Computed values

When Ru3Ir in P-3m1 (-1% biaxial strain in the (11-20) plane) is calculated with PET-OMat-S (machine-learned potential), the E_strain is 5.529 meV atom⁻¹ and the mean in-plane stress (negative in compression) is -6.426 GPa.
We ran GGA-PBEsol on Ru5PdGe2Si in Amm2 (at 3 GPa) and found that its unit cell dimension a is 3.726 Å, its b-axis length is 10.94 Å, its unit-cell edge length c is 6.091 Å, its mass density is 10.50 g/cc, its mean nearest-neighbour distance is 2.403 Å and its mean radius of the first coordination shell around the ruthenium site is 2.625 Å.
When Si2 Ti1 W1 in #25 is calculated with r²SCAN, the E_form is -0.26 eV per atom.
We ran PET-OMat-S (machine-learned potential) on YPt4B in P6/mmm and found that its lowest ω_opt(Γ) (< 0 if imaginary) is 32.04 cm-1.
We ran r²SCAN on Al2 As8 B5 Sc1 in #8 and found that its hole conductivity effective mass (directional harmonic mean) is 0.234 m_e.
We ran WC on Co1 Mn1 S2 in #166 and found that its density of states within about 0.2 eV of the Fermi energy is 0.717 states/eV per atom, its mean Fermi velocity ⟨vF⟩ is 3.196 10⁵ m/s, its spin polarisation in the vicinity of the Fermi level is -45.55 % and its maximum site-projected spin moment is 3.798 Bohr magnetons.
When Li1 Na5 S6 in #38 (under biaxial strain of -2.25% in the (001) plane, other dimensions fixed) is calculated with PET-OMat-S (machine-learned potential), the E_strain is 4.481 meV atom⁻¹ and the mean in-plane stress (negative in compression) is -1.553 GPa.
When Hg2 Mg1 Se6 Zn3 in #9 is calculated with GGA-PBE (remark: doubtful: it includes the strain energy of another functional's geometry), the relative energy vs. the P1 ordering with 50% heteroatomic pairs is -0.811 meV atom⁻¹.
As measured, unstrained ZrSiO4 (zircon, tetragonal, I41/amd) has a highest zone-centre phonon of 1008 cm⁻¹ (Raman spectroscopy). When ZrSiO4 in I41/amd (-4.5% uniaxial strain along [110]) is calculated with r²SCAN (remark: without LO-TO splitting), the highest optical phonon frequency at Γ is 1022 cm-1.
We ran r²SCAN on V1 W3 in #65 (biaxially strained by +0.8% in the (010) plane) and found that its density of states within about 0.2 eV of the Fermi energy is 0.475 states/eV per atom, its mean Fermi velocity ⟨vF⟩ is 5.892 10⁵ m/s, its E_strain is 2.690 meV atom⁻¹ and its mean in-plane stress (negative in compression) is 3.429 GPa.
We ran GGA-PBEsol on Ta2O5 in Pmmn (+1.5% biaxial strain in the (100) plane) and found that its maximum first-shell Ta–neighbour separation r_max is 2.228 Å and its perpendicular strain ε⊥ along the (100) normal is -1.169 %.
We ran GGA-PBEsol on ordered Ge0.5Si0.5O2 in #82 and found that its atomic volume is 15.4 Å^3/atom.
We ran GGA-PBE on RuSe2 in Pa-3 and found that its lowest ω_opt(Γ) (< 0 if imaginary) is 127.5 cm-1.
When ordered Ta0.5Nb0.5Mo3 in #123 is calculated with GGA-PBEsol, the density of states within about 0.2 eV of the Fermi energy is 0.756 states/eV per atom.
We ran PET-OMAD-S (machine-learned potential) on ordered Ga0.25Al0.75N in #6 and found that its atomic volume is 10.7 Å^3/atom.
We ran GGA-PBE on ZnF2 in Pbcn and found that its static dielectric constant ε0 is 8.5.